Computed values

When L12 Rh3V is calculated with PBEsol, the cell volume per atom is 13.2 A^3/atom. Measurements on Rh3V (Pm-3m) find a volume of 13.55 Å³/atom (diffraction).

We ran SevenNet-0 (machine-learned potential) on Ni4GeSi3 [R3] and found that its softest optical mode frequency at q = 0 (negative if unstable) is 93.53 cm^-1.

When orthorhombic platinum silicide [#62] ((100) in-plane biaxial strain of +2%) is calculated with PBEsol, the distance from Pt to its farthest first-shell neighbor is 2.968 Å and the out-of-plane strain ε⊥ for the (100) orientation is -1.739 %.

We ran GW (G0W0@PBEsol) on ordered Mg0.25Zn0.75O [#38] (-3% uniaxial deformation along [010]) and found that its calculated smallest valence-to-conduction band gap at the same k-point is 2.500 eV. As measured, Mg0.25Zn0.75O (alloy, wurtzite, P63mc) has a band gap of 3.8 eV (film, 300 K, optical absorption).